Calculated properties

Compound; Symmetry; Case; experiment; Theory; Remark; Result
VMnF6; R-3; -; -; PET-OMat-S (machine-learned potential); "not the ground state; without LO-TO splitting"; highest-frequency Γ mode without LO–TO splitting 575 cm-1
BaCd4La; F-43m; on the lattice of BaMg4La; -; PBEsol; -; "e-ph coupling constant 0.732; electronic MFP λe (T = 300 K) 2.926 nm"
Au2HgSnSeTe3; Cm; -; -; PBEsol; -; θD from the mean sound velocity 138.6 K
TlLiCd3O4; Cm; -; -; MACE-MPA-0 (machine-learned potential); -; E_f -1.15 eV atom⁻¹
Pt2B; Fm-3m; -; -; rSCAN; doubtful: it includes the strain energy of another functional's geometry; relative total energy (Pnnm phase taken as zero) 53.38 meV/atom
Mg2HgZn2Se5; R3m; +1% uniaxial strain along [11-20]; -; HSE06; -; mean transverse strain ε_trans -0.319 %
LaNi2P2; I4/mmm; (001) in-plane biaxial strain of +1%; unstrained LaNi2P2 (I4/mmm): volume 15.47 Å³/atom (diffraction); r2SCAN; -; V/N 15.5 Å³/atom
Ta2Ru; I4/mmm; -; -; r2SCAN; -; bulk modulus K 252 GPa
InGa5P3Sb3; P3m1; -; -; r2SCAN; without LO-TO splitting; highest-frequency Γ mode without LO–TO splitting 356 cm-1
SnZrSiGeO7; P1; -; -; PBEsol; doubtful; effective mass of electrons 1.38 m0
TiMo2S5Se; P3m1; -; -; vdW-DF2; -; E_f -0.99 eV atom⁻¹
Au4In7Pd; P-43m; -; -; SevenNet-0 (machine-learned potential); -; E_f -0.22 eV atom⁻¹
K2BeO2; I4/mmm; -; -; BEEF-vdW; -; E_f -1.86 eV atom⁻¹
D1a MoNi4; -; -; -; PBEsol; -; E_f -0.11 eV atom⁻¹
fluorite-type cobalt disilicide; -; -3% strain along the [111] axis, no transverse cell relaxation; -; r2SCAN; -; "basal-plane ρλ 9.219 10⁻¹⁶ Ω m²; bulk resistivity × MFP, c direction 9.082 10⁻¹⁶ Ω m²; E_strained − E_unstrained 12.81 meV/atom; axial stress under uniaxial loading (tensile positive) -11.20 GPa"
TiW3S6Te2; P3m1; -; -; rVV10; without LO-TO splitting; highest-frequency Γ mode without LO–TO splitting 394 cm-1
Y2ZrRh3; P-3m1; -; -; r2SCAN; -; V/N 19.2 Å³/atom
Sc3Ni; Immm; -; -; r²SCAN+rVV10; -; V/N 19.8 Å³/atom
Fe2RuCd3; P4/mmm; -; -; PBEsol; -; "electronic DOS in a window of about ±0.2 eV centered on the Fermi energy 0.839 states/eV per atom; spin polarization ratio near the Fermi energy -61.44 %; maximum atom-resolved spin moment 2.647 μB"
PbGeSi4; Cm; -; -; PBEsol; without LO-TO splitting; highest-frequency Γ mode without LO–TO splitting 493 cm-1
CGe2Si5; I-42m; -; -; vdW-DF-C09; -; calculated minimum vertical band gap 0.304 eV
Cs2Sr2BiAs; P4mm; -; -; sX-LDA; -; calculated energy band gap 1.02 eV
Au3PO4; P-3m1; -; -; SG4; -; electronic DOS in a window of about ±0.4 eV centered on the Fermi energy 0.518 states/eV per atom
Re2FeSn3; Cmmm; -; -; r2SCAN; -; magnetization M 0.53 Bohr magnetons per atom